Computed values

InGaAl₃P₅ (space group Imm2), under biaxial strain of -1% in the (001) plane by r2SCAN (remark: without LO-TO splitting) -> maximum zone-center phonon frequency (no LO-TO splitting) 479 cm^-1
HfZr₂ (space group P6/mmm), under biaxial strain of -0.5% in the (0001) plane by r2SCAN (remark: without LO-TO splitting) -> maximum zone-center phonon frequency (no LO-TO splitting) 163 cm^-1
half-Heusler TiCoSb, under biaxial strain of +0.75% in the (001) plane by PBEsol (remark: without LO-TO splitting) -> maximum zone-center phonon frequency (no LO-TO splitting) 262 cm^-1 [expt.: unstrained TiCoSb (half-Heusler, F-43m): highest zone-centre phonon = 264 cm⁻¹ (300 K, Raman spectroscopy)]
Ta₂W₂Cu (space group C2/m) by PET-MAD-S 1.6 (machine-learned potential) (remark: without LO-TO splitting) -> maximum zone-center phonon frequency (no LO-TO splitting) 186 cm^-1
Zr3S4Te2 (space group P3m1) by HSE06+D3(BJ) (remark: without LO-TO splitting) -> maximum zone-center phonon frequency (no LO-TO splitting) 348 cm^-1
InYSn2 (space group P4/mmm) by r2SCAN (remark: without LO-TO splitting) -> maximum zone-center phonon frequency (no LO-TO splitting) 156 cm^-1
WRuCoCu (space group Pmmm) by r2SCAN (remark: without LO-TO splitting) -> maximum zone-center phonon frequency (no LO-TO splitting) 270 cm^-1
LiRhF₄ (space group Cmmm) by HSE06+D3(BJ) (remark: without LO-TO splitting) -> maximum zone-center phonon frequency (no LO-TO splitting) 594 cm^-1